monoclinic GaIn$_{7}$Se$_{8}$ (Pm), substitutional phosphorus impurity at the selenium site (site 8 of 8), dopant: P, 12.5% by PBE+D3(BJ) -> a 6.976 Å, unit-cell parameter b 4.028 Å, lattice constant c 16.24 Å, ⟨d$_{NN}$⟩ (dopant site, 3-fold coordination) 2.499 Å, atomic volume change ΔΩ/Ω$_{0}$ -1.246 %
cubic Si$_{5}$C$_{3}$ (P-43m), substitutional indium impurity at the silicon site (next to 4 Si), substitution level 1/20 by r²SCAN -> a 4.669 Å, ⟨d$_{NN}$⟩ (dopant site, 4-fold coordination) 2.373 Å, atomic volume change ΔΩ/Ω$_{0}$ 1.583 %
hexagonal MoWSe$_{2}$Te$_{2}$ (P-6m2), substitutional antimony impurity at the selenium site, dopant: Sb, 12.5% by rev-vdW-DF2 -> a 3.447 Å, lattice constant c 13.32 Å, ⟨d$_{NN}$⟩ (dopant site, 3-fold coordination) 2.745 Å, atomic volume change ΔΩ/Ω$_{0}$ 0.033 %
orthorhombic BiGaZr$_{2}$ (Amm2) by PBEsol -> a 4.074 Å, unit-cell parameter b 3.918 Å, lattice constant c 10.75 Å, density 8.922 g/cc, average nearest-neighbor distance 2.748 Å, shortest nearest-neighbor distance 2.639 Å
BaSb2O6 (P-31m) by PBE -> a 5.390 Å, lattice constant c 5.841 Å, density 5.387 g/cc, average nearest-neighbor distance 2.105 Å, shortest nearest-neighbor distance 2.026 Å [lab value: a = 5.304, c = 5.76 Å (294 K, diffraction)]
rhombohedral NiCoSi$_{4}$ (R-3m) by LDA -> a 3.751 Å, lattice constant c 18.40 Å
Ti3VO8 (P1) by PBEsol -> a 3.714 Å, unit-cell parameter b 6.324 Å, lattice constant c 6.503 Å
rhombohedral Al$_{2}$InSc$_{2}$N$_{5}$ (R3m), substitutional zinc impurity at the aluminum site (site 2 of 2), substitution level 1/8 by LDA -> a 3.070 Å, lattice constant c 37.20 Å, ⟨d$_{NN}$⟩ (dopant site, 6-fold coordination) 2.165 Å, atomic volume change ΔΩ/Ω$_{0}$ 0.664 %
TaWGe2Si2, (100) film, about 8 Å thick (on the ordered crystal's own axes) by PBE -> a 3.320 Å, unit-cell parameter b 6.633 Å, average nearest-neighbor distance 2.609 Å, geometric thickness (center to center of the outermost atoms) 6.954 Å
rhombohedral LuNaS$_{2}$ (R-3m), substitutional strontium impurity at the lutetium site, substitution level 1/7 by PBEsol -> a 3.895 Å, lattice constant c 19.77 Å, ⟨d$_{NN}$⟩ (dopant site, 6-fold coordination) 2.870 Å, atomic volume change ΔΩ/Ω$_{0}$ 2.341 %
cubic Cr$_{3}$HfN$_{4}$ (Pm-3m), substitutional niobium impurity at the chromium site, substitution level 1/12 by PBEsol (remark: not the ground state) -> a 4.263 Å, ⟨d$_{NN}$⟩ (dopant site, 6-fold coordination) 2.193 Å, atomic volume change ΔΩ/Ω$_{0}$ 0.864 %
Li5TlIn (R3m) by LDA -> a 4.558 Å, lattice constant c 19.74 Å, density 4.965 g/cc, average nearest-neighbor distance 2.741 Å, shortest nearest-neighbor distance 2.720 Å
monoclinic GeSi$_{3}$O$_{8}$ (C2) by PBE -> a 7.206 Å, unit-cell parameter b 7.203 Å, lattice constant c 7.106 Å, β angle of the conventional unit cell 90.29 deg
rhombohedral GaIn$_{2}$BiO$_{6}$ (R3) by PBE -> a 5.559 Å, lattice constant c 14.87 Å
monoclinic SnGe$_{2}$SeTe$_{2}$ (Cm) by PBEsol -> a 7.369 Å, unit-cell parameter b 4.175 Å, lattice constant c 10.24 Å, density 6.307 g/cc, average nearest-neighbor distance 2.787 Å, β angle of the conventional unit cell 90.58 deg
orthorhombic V$_{2}$Ti$_{2}$ZrN$_{5}$ (Immm) by PBE -> a 3.031 Å, unit-cell parameter b 4.305 Å, lattice constant c 15.05 Å, density 6.068 g/cc, average nearest-neighbor distance 2.094 Å, average nearest-neighbor distance around V (CN = 6) 2.106 Å
YGaAl4N6 (Cm), Si substituting for Al (site 2 of 4), 1 in 8 by PBE -> a 17.28 Å, unit-cell parameter b 3.219 Å, lattice constant c 5.139 Å, ⟨d$_{NN}$⟩ (dopant site, 4-fold coordination) 1.834 Å, atomic volume change ΔΩ/Ω$_{0}$ -0.314 %
tetragonal Al$_{4}$Ba (I4/mmm) by PBE -> a 4.580 Å, lattice constant c 11.33 Å, density 3.428 g/cc, average nearest-neighbor distance 2.872 Å, shortest nearest-neighbor distance 2.698 Å [lab value: a = 4.54, c = 11.16 Å (body-centred tetragonal), density 3.54 g/cm³ (X-ray density)]
trigonal Al$_{2}$PAs (P3m1) by LDA -> a 3.912 Å, lattice constant c 19.14 Å
YNbO4 (P2/c), N substituting for O (4-fold site), 12.5% N by PBEsol -> a 5.043 Å, unit-cell parameter b 5.433 Å, lattice constant c 5.390 Å, d$_{avg}$ (doped site to nearest atom) 1.970 Å, atomic volume change ΔΩ/Ω$_{0}$ 1.701 %
TaSiC2 (P63mc) by PBE -> a 3.216 Å, lattice constant c 11.14 Å
trigonal Ga$_{6}$N$_{3}$AsP$_{2}$ (P31m), substitutional zinc impurity at the gallium site (next to 3 N), dopant: Zn, 5.56% by LDA -> a 6.016 Å, lattice constant c 5.887 Å, ⟨d$_{NN}$⟩ (dopant site, 3-fold coordination) 2.163 Å, atomic volume change ΔΩ/Ω$_{0}$ -0.636 %
monoclinic ZnHgCd$_{2}$Te$_{4}$ (C2) by PBE -> a 9.219 Å, unit-cell parameter b 13.01 Å, lattice constant c 6.520 Å, density 6.012 g/cc, average nearest-neighbor distance 2.756 Å, average nearest-neighbor distance around Cd (CN = 4) 2.866 Å
Al4TeSeS2 (P3m1), Ge-for-Al substitution (Ge_Al) (site 1 of 4), 1 in every 16 substituted by PBE+D3(BJ) -> a 3.729 Å, lattice constant c 16.12 Å, ⟨d$_{NN}$⟩ (dopant site, 4-fold coordination) 2.519 Å, atomic volume change ΔΩ/Ω$_{0}$ -0.201 %
cubic Mo$_{2}$WTa (Fm-3m) by PBE -> a 6.395 Å, density 14.14 g/cc, average nearest-neighbor distance 2.769 Å, shortest nearest-neighbor distance 2.769 Å
rhombohedral InGaAsBi (R3m) by r²SCAN -> a 4.403 Å, lattice constant c 21.55 Å, density 6.447 g/cc, average nearest-neighbor distance 2.579 Å, shortest nearest-neighbor distance 2.459 Å
CoAl5 (P2/m) by PBEsol -> a 4.726 Å, unit-cell parameter b 2.812 Å, lattice constant c 6.482 Å, density 3.737 g/cc, average nearest-neighbor distance 2.593 Å, β angle of the conventional unit cell 90.95 deg
triclinic Se$_{5}$S (P1), substitutional antimony impurity at the selenium site (site 2 of 5), dopant: Sb, 6.67% by rev-vdW-DF2 (remark: doubtful) -> a 4.106 Å
monoclinic MoWGeSi$_{3}$ (Cm), substitutional arsenic impurity at the germanium site, dopant: As, 25% by PBEsol -> a 8.549 Å, unit-cell parameter b 3.227 Å, lattice constant c 6.461 Å, ⟨d$_{NN}$⟩ (dopant site, 10-fold coordination) 2.662 Å, atomic volume change ΔΩ/Ω$_{0}$ 0.245 %
trigonal NbTaHf$_{2}$N$_{4}$ (P3m1) by r²SCAN -> a 3.046 Å, lattice constant c 11.00 Å
trigonal ReTiSi (P31m), substitutional vanadium impurity at the rhenium site, substitution level 1/9 by PBEsol -> a 6.759 Å, lattice constant c 3.204 Å, ⟨d$_{NN}$⟩ (dopant site, 4-fold coordination) 2.443 Å, atomic volume change ΔΩ/Ω$_{0}$ -0.087 %
rhombohedral Al$_{2}$NP (R3m), substitutional silicon impurity at the aluminum site (4-fold site), dopant: Si, 12.5% by PBE -> a 3.460 Å, lattice constant c 17.41 Å, d$_{avg}$ (doped site to nearest atom) 1.832 Å, atomic volume change ΔΩ/Ω$_{0}$ -1.584 %